formula & space group & case & method & result & observed \\
\hline
CuAu-ordered GaAlN$_2$ & - & - & GW (G₀W₀@PBE) & calculated band gap 4.31 eV & - \\
YInGeSiO$_7$ & P1 & - & GGA-PBE & first-shell Ge bond distance (max.) 1.774 Å & - \\
Sc & Im-3m & - & r²SCAN & average volume per atom 25.1 Å³ per atom & Sc (P63/mmc): volume = 25.00 Å³/atom (diffraction) \\
MgZnSe$_2$ & P3m1 & -0.8% biaxial strain in the (0001) plane & PBEsol+D3(BJ) & E$_{strain}$ 0.867 meV/atom; average in-plane normal stress (+ tensile, − compressive) -0.728 GPa & - \\
W$_4$Se$_7$Te & P3m1 & -3.6% biaxial strain in the (0001) plane, other dimensions held & PBE+D3(BJ) & E$_{strain}$ 41.24 meV/atom; average in-plane normal stress (+ tensile, − compressive) -9.781 GPa & - \\
InGaAlN$_3$ & Cm & +2.4% biaxial strain in the (010) plane & GGA-PBE & cell length a 12.52 Å; b-axis lattice constant 3.248 Å; length of lattice vector c 8.043 Å; calculated density 5.334 g/cm3; mean nearest-neighbour distance 1.981 Å; shortest Al nearest-neighbour distance 1.884 Å & - \\
Au$_2$Cu$_2$In$_3$Sn & Pmm2 & +1% biaxial strain in the (001) plane & SevenNet-0 (machine-learned potential) & E$_{strain}$ 0.572 meV/atom; average in-plane normal stress (+ tensile, − compressive) 0.448 GPa & - \\
Sn2Ge3SiN8 & C2/m & +1.6% uniaxial strain along [100], other dimensions held & GGA-PBEsol & E$_{strain}$ 3.606 meV/atom; uniaxial stress (+ tensile, − compressive) 6.942 GPa & - \\